Computed values

HfZr2TiSi4 [Pmm2], at p = 6 GPa
functional: r2SCAN meta-GGA
distance from hafnium to the furthest atom in its first coordination sphere: 3.047 Å
volumetric change: -4.637 %

Al8O8TeSe3 [C2/m], at p = 7.5 GPa
functional: DFT (PBEsol)
a: 9.934 Å
lattice parameter b: 9.935 Å
c-axis lattice parameter: 6.404 Å
density ρ: 4.050 g/cm^3
mean nearest-neighbour (NN) spacing: 1.957 Å
shortest center-to-vertex distance in the O coordination polyhedron: 1.879 Å

RuAl2 [P-3m1], on the lattice of CoAl2
functional: DFT (PBEsol)
remark: doubtful: differences from other cells or methods may come from unequal k-meshes, smearings or other settings; without LO-TO splitting
top zone-centre optical mode: 423 cm^-1

CdZn3S2Te2 [Cmm2], +1% uniaxial strain along [001]
functional: PET-OMAD-S (machine-learned potential)
strain energy E_s: 0.317 meV/atom
longitudinal stress in uniaxial tension (+) or compression (−): 0.414 GPa

pyrite-type SnO2 [Pa-3], +2% biaxial strain in the (111) plane
functional: DFT (PBE)
calculated min. direct gap: 0.316 eV
experimental value: SnO2 (P42/mnm): band gap = 3.7 eV (n-type)

Mg2Si [Fm-3m]
functional: DFT (PBEsol)
volume: 21.0 Å^3/atom
experimental value: volume = 21.34 Å³/atom (diffraction)

GeSi2O6 [C2]
functional: HSE06 hybrid DFT
calculated min. direct gap: 6.494 eV

HfCrN2 [P-6m2]
functional: DFT (PBE)
E_f: -0.81 eV/atom

InGaZnO4 [R3m], +2.4% isotropic strain within the (0001) plane
functional: DFT (PBEsol)
strain energy E_s: 9.929 meV/atom
mean in-plane stress (negative in compression): 5.619 GPa

A15 Cr3Ga, same cell size and shape as V3Ga
functional: DFT (PBEsol)
mean nearest-neighbour (NN) spacing: 2.441 Å
⟨d_NN⟩ (Cr site, 14-fold coordination): 2.755 Å

Sc2Se2Te [R3m], -1% isotropic strain within the (0001) plane
functional: PBE+D3(BJ)
softest optical mode frequency at q = 0 (negative if unstable): 63.55 cm^-1

LuRh2InBi [I4mm]
functional: r2SCAN meta-GGA
remark: doubtful: it includes the strain energy of another functional's geometry
E_f: -0.36 eV/atom

HfTaSe4 [C2/m]
functional: optB86b-vdW
density of states within about 0.2 eV of the Fermi energy: 0.354 states/eV per atom

TaNb2VO10 [Pm], +2.4% uniaxial strain along [010], other dimensions held
functional: PET-OMat-S+D3(BJ) (machine-learned potential)
strain energy E_s: 6.967 meV/atom
longitudinal stress in uniaxial tension (+) or compression (−): 6.578 GPa

Mo2Nb4C3N3 [P3m1]
functional: DFT (PBE)
volume: 10.6 Å^3/atom

WSi3O8 [Cmmm]
functional: PBE+U
density of states within about 0.4 eV of the Fermi energy: 0.341 states/eV per atom